Crystal & Symmetry & Theory & Remark & Result & measured \\
\hline
Zr$_4$SO$_3$H$_4$Br$_4$ & R3m, no. 160 & SevenNet-l3i5+D3(BJ) (machine-learned potential) & - & elastic constant C44 4.49 GPa; highest zone-centre vibration of the computed cell 2079 cm⁻¹; energy of mixing from ZrSHBr and ZrOHBr in the R3m structure -0.112 meV/atom; Poisson's ratio (Hill average) 0.284 & - \\
yttrium orthovanadate & I4$_1$/amd, no. 141 & HSE06 & - & elastic constant C44 50.10 GPa; Poisson's ratio (Hill average) 0.327; longitudinal speed of sound in a polycrystal 7.002 km/s; transverse speed of sound in a polycrystal 3.547 km/s; elastic Debye temperature 500.3 K & C44 = 48.2 GPa (zircon, 300 K, ultrasonic); YVO4 (I41/amd): Poisson's ratio = 0.33 (single crystal, Nd-doped) \\
Sc$_2$Zr$_3$N$_4$ & P$\bar{3}$m1, no. 164 & MACE-MPA-0 (machine-learned potential) & doubtful: the cell is unstable against strain in DFT & elastic constant C44 49.27 GPa; Poisson's ratio (Hill average) 0.285; longitudinal speed of sound in a polycrystal 7.002 km/s; transverse speed of sound in a polycrystal 3.836 km/s; elastic Debye temperature 539.5 K & - \\
CsMo$_3$Te$_3$ & P6$_3$/m, no. 176 & SevenNet-l3i5+D3(BJ) (machine-learned potential) & - & elastic constant C44 12.52 GPa; Poisson's ratio (Hill average) 0.293; longitudinal speed of sound in a polycrystal 2.570 km/s; transverse speed of sound in a polycrystal 1.391 km/s; elastic Debye temperature 151.1 K & - \\
HfMoSi$_4$ & P4/mmm, no. 123 & PET-MAD-S 1.6 (machine-learned potential) & - & elastic constant C44 152.5 GPa; Poisson's ratio (Hill average) 0.207; longitudinal speed of sound in a polycrystal 6.396 km/s; transverse speed of sound in a polycrystal 3.888 km/s; elastic Debye temperature 524.0 K & - \\
Zn2SnSe4 & P-42m & PET-MAD-S 1.6 (machine-learned potential) & - & elastic constant C44 35.86 GPa; Poisson's ratio (Hill average) 0.255; longitudinal speed of sound in a polycrystal 3.778 km/s; transverse speed of sound in a polycrystal 2.167 km/s; elastic Debye temperature 243.1 K & - \\
CaRuBN & P4/nmm, no. 129 & PET-OMAD-S (machine-learned potential) & - & elastic constant C44 73.72 GPa; Poisson's ratio (Hill average) 0.278; longitudinal speed of sound in a polycrystal 6.978 km/s; transverse speed of sound in a polycrystal 3.869 km/s; elastic Debye temperature 550.4 K & - \\
Fe$_2$CoNi$_4$ & I4/mmm, no. 139 & MEAM (force field) & - & elastic constant C44 91.02 GPa; Poisson's ratio (Hill average) 0.330; longitudinal speed of sound in a polycrystal 5.787 km/s; transverse speed of sound in a polycrystal 2.918 km/s; elastic Debye temperature 434.9 K & - \\
HfTa$_3$C$_2$ & P$\bar{3}$m1, no. 164 & MACE-MPA-0 (machine-learned potential) & - & elastic constant C44 58.26 GPa; Poisson's ratio (Hill average) 0.317 & - \\
ZrVN2 & P3m1 & PET-OMAD-S (machine-learned potential) & - & elastic constant C44 176.4 GPa; Poisson's ratio (Hill average) 0.293 & - \\
FeCoPt2 & I4/mmm & SevenNet-l3i5 (machine-learned potential) & - & elastic constant C44 119.9 GPa; Poisson's ratio (Hill average) 0.335; longitudinal speed of sound in a polycrystal 4.695 km/s; transverse speed of sound in a polycrystal 2.339 km/s; elastic Debye temperature 326.3 K & - \\
Ag$_3$Cu$_4$ & R3, no. 146 & PET-OMAD-S (machine-learned potential) & - & elastic constant C44 28.28 GPa; Poisson's ratio (Hill average) 0.386 & - \\
FeCoNi$_2$ & P$\bar{3}$m1, no. 164 & SevenNet-0 (machine-learned potential) & - & elastic constant C44 78.12 GPa; Poisson's ratio (Hill average) 0.326; longitudinal speed of sound in a polycrystal 5.685 km/s; transverse speed of sound in a polycrystal 2.891 km/s; elastic Debye temperature 436.7 K & - \\
Ga3AlB3N7 & R3m & SevenNet-0 (machine-learned potential) & - & elastic constant C44 83.52 GPa; Poisson's ratio (Hill average) 0.373; Vickers hardness (empirical estimate) 10.16 GPa & - \\
NaIBr$_2$ & P6$_3$/mmc, no. 194 & PET-OMat-S (machine-learned potential) & - & elastic constant C44 1.37 GPa; Poisson's ratio (Hill average) 0.378 & - \\
MoCr4 & I4/m & MACE-MPA-0 (machine-learned potential) & - & elastic constant C44 85.99 GPa; Poisson's ratio (Hill average) 0.314; longitudinal speed of sound in a polycrystal 7.025 km/s; transverse speed of sound in a polycrystal 3.661 km/s; elastic Debye temperature 522.1 K & - \\